## Ni4Se (P-421c)
PBEsol results
crystallographic density D_x: 8.881 g/cm3
average nearest-neighbor distance ⟨d_NN⟩: 2.273 Å
a: 4.734 Å
c: 5.236 Å
Ni-site bond length averaged over the 12 nearest neighbours: 2.597 Å

## InAl2 (P-3m1), (0001) biaxial strain, ε = -3%
r2SCAN results
lowest optical phonon frequency at Γ (imaginary shown as negative): 39.76 cm-1

## C2HgN2Se2 (C2/m), at p = 1 GPa
HSE06+D3 results
calculated minimum direct energy gap: 3.065 eV
orientationally averaged effective hole mass (harmonic average): 0.966 m₀

## PdFe15 (Pm-3m)
MACE-MPA-0 (machine-learned potential) results
bulk modulus B_0: 186 GPa

## InAl3P4 (I4/mmm)
r2SCAN-L results
mean atomic volume: 17.3 Å3/atom

## In12C2P3N (P1)
HSE03 results
calculated VBM–CBM gap: 0.00 eV

## Ba2Cu2Cd2O5 (C2/m)
r2SCAN+D3(BJ)-ATM results
formation energy per atom: -1.59 eV/atom

## KNi2S2 (I4/mmm)
r2SCAN results
mean atomic volume: 17.8 Å3/atom
measured: volume = 18.44 Å³/atom (diffraction)